First-principles data

formula	space group	system	functional	remark	computed energy band gap [eV]	measured
Ca2ZrO4	Pbam	(100) surface, 11.4 Å film	DFT-HSE06	-	3.80	-
Pt₃Cu₄	I4/mmm	(101) surface plane, 8.2 Å film	DFT-HSE06	-	0.00	-
Ca2N2I	C2/c	-	DFT-HSE06	-	0.00	-
Sc₂Al₃Ge₂	-	(100)-oriented film, about 10 Å thick (on the ordered crystal's own axes), with In for the outermost Al	DFT-PBEsol	-	0.00	-
ordered CdS₀.₂Te₀.₄Se₀.₄	C2/m	-	DFT-HSE06	-	0.00	-
TiPd₂Sn	-	(110)-oriented film, about 9 Å thick	MVS	-	0.00	-
MnP-type iron arsenide	Pnma	(001) surface plane, 5.9 Å film	DFT-r2SCAN	not the ground state	0.00	bulk FeAs (Pnma): band gap 0 eV (metallic, no gap)
Hf₄AuGaN₂	P6̄m2	(112̄0) surface plane, 6.4 Å film	DFT-r2SCAN	-	0.00	-
Ta₄C₂SbAs	P6̄m2	(112̄0) surface plane, 5.0 Å film	DFT-r2SCAN	-	0.00	-
Ge₂ZrF₈	C2/m	-	DFT-HSE06	-	5.64	-
LaIrSbO6	P312	(11-20) surface, 7.9 Å film	DFT-PBEsol	-	0.00	-
Hf2ZrTiSe8	P2	-	SOGGA	-	0.00	-
IrPt₂B₂	C2/m	(100) surface plane, 12.1 Å film	SCAN+rVV10	-	0.00	-
CsY₂TlSe₄	P6̄m2	(112̄0) surface plane, 10.3 Å film	DFT-HSE06	-	2.52	-
Pd4AuIn	C2/m	(010) surface, 3.9 Å film	DFT-r2SCAN	-	0.00	-
Fe₄Co	Fmmm	(010) surface plane, 4.0 Å film	DFT-r2SCAN	-	0.00	-
Ca₃PdGa₃Sn₂	P6̄2m	-	rMS-RPBEl	-	0.00	-
ordered Mg₀.₂₅Cd₀.₇₅S₀.₂₅Se₀.₇₅	Cm	-	DFT-HSE06	-	2.01	-
Pb₅CdS₆	P3̄m1	(101̄0) surface plane, 10.7 Å film	HISS+SOC	-	1.26	-
Ba₃Sr₃TiO₈	C2/m	-	DFT-HSE06	doubtful: two programs disagree under PBEsol	3.82	-
CoCu	R3̄m	(112̄0) surface plane, 7.4 Å film	TASK	-	0.00	-
ordered Sn₀.₂₅Ge₀.₂₅Si₃.₅C	Pm	-	DFT-HSE06	doubtful	0.21	-
Lu₂BiO₂	I4/mmm	-	DFT-HSE06	-	0.00	band gap 0 eV (ThCr2Si2 type, a metal, no gap)
Y₂Sc₂Ge₂N	I4/mmm	-	DFT (LDA)	-	0.00	-